Computed values

Q: What does PBEsol give for ZnSe (R3m, no. 160)?
A: The density is 5.364 g cm⁻³, the average nearest-neighbor distance is 2.438 angstrom, the a-axis length is 3.981 angstrom, the lattice constant c is 58.62 angstrom and the average nearest-neighbor distance at the 4-coordinate Se site is 2.439 angstrom.
Measurements on ZnSe (F-43m) find a density of 5.27 g/cm³ (Irtran 4).

Q: What does PBEsol give for Te (Pm-3m) (+0.75% biaxial strain in the (110) plane)?
A: The density is 6.731 g cm⁻³, the average nearest-neighbor distance is 3.149 angstrom, the minimum first-shell distance around Te is 3.149 angstrom, the distance from tellurium to the furthest atom in its first coordination sphere is 3.175 angstrom and the out-of-plane strain ε_⊥ for the (110) orientation is -0.897 %.
Experiment gives unstrained Te (metallic, P3121) a density of 6.25 g/cm³ (293 K).

Task: estimate the PBEsol result for CrTaN2 (R-3m).
Answer: density 11.47 g cm⁻³, average nearest-neighbor distance 2.094 angstrom, a-axis length 3.055 angstrom, lattice constant c 14.02 angstrom and average nearest-neighbor distance at the 6-coordinate Ta site 2.163 angstrom

Q: What does r2SCAN give for InGaS2Te (Imm2, no. 44)?
A: The density is 4.302 g cm⁻³, the average nearest-neighbor distance is 2.413 angstrom, the a-axis length is 7.186 angstrom, the b-axis length is 7.603 angstrom, the lattice constant c is 10.63 angstrom and the average nearest-neighbor distance at the 4-coordinate In site is 2.575 angstrom.

Task: estimate the PBE+D3(BJ) result for Mo4SeTe7 (Pm, no. 6).
Answer: density 7.916 g cm⁻³, average nearest-neighbor distance 2.703 angstrom, a-axis length 6.262 angstrom, b-axis length 3.442 angstrom, lattice constant c 13.20 angstrom and β angle of the conventional unit cell 92.14 deg

Task: estimate the PBE result for ScYN2 (P4/mmm, no. 123).
Answer: density 5.081 g cm⁻³, average nearest-neighbor distance 2.360 angstrom, a-axis length 3.348 angstrom, lattice constant c 4.720 angstrom and average nearest-neighbor distance at the 6-coordinate Y site 2.365 angstrom

Q: What does PBEsol give for HfZrNb2O8 (Pmm2, no. 25)?
A: The density is 7.602 g cm⁻³, the average nearest-neighbor distance is 2.048 angstrom, the a-axis length is 3.553 angstrom, the b-axis length is 7.085 angstrom, the lattice constant c is 5.063 angstrom and the average nearest-neighbor distance at the 4-coordinate Nb site is 2.042 angstrom.

Task: estimate the PBE result for HfZr3O8 (C2/c).
Answer: density 7.000 g cm⁻³, average nearest-neighbor distance 2.071 angstrom, a-axis length 10.22 angstrom, b-axis length 10.22 angstrom, lattice constant c 7.339 angstrom and β angle of the conventional unit cell 134.1 deg

Task: estimate the PBE+D3(BJ) result for Sc2TeSe (P3m1).
Answer: density 5.159 g cm⁻³, average nearest-neighbor distance 2.769 angstrom, a-axis length 3.844 angstrom, lattice constant c 22.37 angstrom and mean first-shell distance at the Sc site 2.800 angstrom

Q: What does r2SCAN give for Ta2GeC (Immm, no. 71)?
A: The density is 12.26 g cm⁻³, the average nearest-neighbor distance is 2.255 angstrom, the a-axis length is 2.988 angstrom, the b-axis length is 5.335 angstrom, the lattice constant c is 7.588 angstrom and the average nearest-neighbor distance at the 4-coordinate C site is 2.079 angstrom.

Task: estimate the PBEsol result for HfV3O8 (Cm).
Answer: density 5.337 g cm⁻³, average nearest-neighbor distance 1.839 angstrom, a-axis length 12.21 angstrom, b-axis length 3.776 angstrom, lattice constant c 6.466 angstrom and β angle of the conventional unit cell 106.5 deg

Q: What does PBEsol give for Li4CaSe2I2 (P4/mmm, no. 123)?
A: The density is 3.396 g cm⁻³, the average nearest-neighbor distance is 2.636 angstrom, the a-axis length is 4.609 angstrom, the lattice constant c is 11.04 angstrom and the average nearest-neighbor distance at the 6-coordinate Ca site is 3.104 angstrom.

Q: What does PBEsol give for LaIn2N3 (P-3m1, no. 164) (P3m1 ordered phase, 17% dissimilar pairs)?
A: The density is 7.948 g cm⁻³, the average nearest-neighbor distance is 2.413 angstrom, the a-axis length is 3.453 angstrom and the lattice constant c is 16.62 angstrom.

Task: estimate the PBE result for CuO2 (Fd-3m) (+1% biaxial strain in the (001) plane).
Answer: density 4.456 g cm⁻³, average nearest-neighbor distance 1.924 angstrom, minimum first-shell distance around Cu 1.924 angstrom, distance from copper to the furthest atom in its first coordination sphere 1.959 angstrom and out-of-plane strain ε_⊥ for the (001) orientation -1.517 %

Task: estimate the PBEsol result for CeAuSn (P6_3mc, no. 186).
Answer: density 10.54 g cm⁻³, average nearest-neighbor distance 2.892 angstrom, a-axis length 4.734 angstrom, lattice constant c 7.402 angstrom and average nearest-neighbor distance at the 7-coordinate Au site 2.951 angstrom
In the lab, it shows a = 4.727, c = 7.716 Å (diffraction).

Task: estimate the PBE+D3(BJ) result for GaSb3Se3Te3 (Cm, no. 8).
Answer: density 5.884 g cm⁻³, average nearest-neighbor distance 2.658 angstrom, a-axis length 14.77 angstrom, b-axis length 4.041 angstrom, lattice constant c 9.994 angstrom and β angle of the conventional unit cell 93.78 deg

Q: What does PBE give for TiSiO4 (Cmmm, no. 65)?
A: The density is 4.138 g cm⁻³, the average nearest-neighbor distance is 1.840 angstrom, the a-axis length is 6.295 angstrom, the b-axis length is 6.360 angstrom, the lattice constant c is 2.805 angstrom and the average nearest-neighbor distance at the 6-coordinate Si site is 1.823 angstrom.

Task: estimate the PBEsol result for Pb2SnTiO6 (R3m, no. 160).
Answer: density 8.670 g cm⁻³, average nearest-neighbor distance 2.070 angstrom, a-axis length 5.667 angstrom, lattice constant c 13.99 angstrom and shortest interatomic distance involving Pb 2.458 angstrom

Q: What does PBEsol give for olivine-type LiMgPO4?
A: The density is 2.998 g cm⁻³, the average nearest-neighbor distance is 1.696 angstrom, the a-axis length is 10.13 angstrom, the b-axis length is 5.891 angstrom, the lattice constant c is 4.683 angstrom and the average nearest-neighbor distance at the 6-coordinate Mg site is 2.098 angstrom.
Measurements on LiMgPO4 (Pnma) find a = 10.147, b = 5.909, c = 4.692 Å (diffraction, on the paper's own axes).

Q: What does PBE+D3(BJ) give for As2S3 (C2/m)?
A: The density is 4.008 g cm⁻³, the average nearest-neighbor distance is 2.390 angstrom, the a-axis length is 12.82 angstrom, the b-axis length is 3.576 angstrom, the lattice constant c is 8.944 angstrom and the β angle of the conventional unit cell is 95.98 deg.
As measured, As2S3 (orpiment, P21/c) has a density of 3.5 g/cm³ (specific gravity).

Task: estimate the PBEsol result for ZrSi5C6 (P3m1, no. 156).
Answer: density 3.747 g cm⁻³, average nearest-neighbor distance 1.913 angstrom, a-axis length 3.140 angstrom, lattice constant c 15.76 angstrom and average nearest-neighbor distance at the 4-coordinate Zr site 2.121 angstrom

Q: What does PBE give for InGaO3 (R3c, no. 161) (R3 ordered phase, 100% dissimilar pairs)?
A: The density is 6.705 g cm⁻³ and the average nearest-neighbor distance is 2.001 angstrom.

Task: estimate the PBEsol result for TiHfC2 (R-3m).
Answer: density 9.379 g cm⁻³, average nearest-neighbor distance 2.211 angstrom, a-axis length 3.159 angstrom, lattice constant c 15.39 angstrom and average nearest-neighbor distance at the 6-coordinate Hf site 2.268 angstrom

Q: What does PBEsol give for AlSbO4 (P3_221, no. 154)?
A: The density is 3.838 g cm⁻³, the average nearest-neighbor distance is 1.781 angstrom, the a-axis length is 5.192 angstrom, the lattice constant c is 11.83 angstrom and the average nearest-neighbor distance at the 4-coordinate Sb site is 1.883 angstrom.